DFT results

[r2SCAN+rVV10] Tl2Ag2HfSe4 (space group P42/mcm): formation energy from the elements = -0.7 eV/atom
[PBE] EuMoCN (space group R3m): formation energy from the elements = -0.3 eV/atom
[r2SCAN with independent particles and HSE06's gap, where absorption reaches 1 per μm] Ba3SiO3 (space group I-42m), gap: HSE06, wavelength: 808, thickness: 500: photon energy at α = 1 × 10⁴ cm⁻¹ = 1.23 eV
[r2SCAN] LiCoPdF6 (space group P-31c): total magnetic moment per atom = 0.2 μB per atom
[a study of an altermagnet's splitting in HSE06 (with r2SCAN+rVV10's k-mesh correction)] CsMnWCl7 (space group P42/mmc): HSE06-calculated average altermagnetic (AM) splitting of opposite-spin bands = 0.039 eV
[r2SCAN+rVV10] Re2Se3S (space group P-1): formation energy from the elements = -0.5 eV/atom
[r2SCAN+U] CoFe5O8 (space group Pmna): density ρ = 5.19 g/cm^3, formation energy ΔEcp relative to the most competing phases = -2 meV atom⁻¹
[r2SCAN] double perovskite strontium copper tungstate: maximum local magnetic moment = 0.68 μ_B, magnetic polarization J = 0.00 T, energy change from FM to the most stable non-FM ordering = -27 meV per magnetic atom; vs lab value: ordered moment 0.57 μB (for Cu, 3 K, high-flux neutron powder diffraction)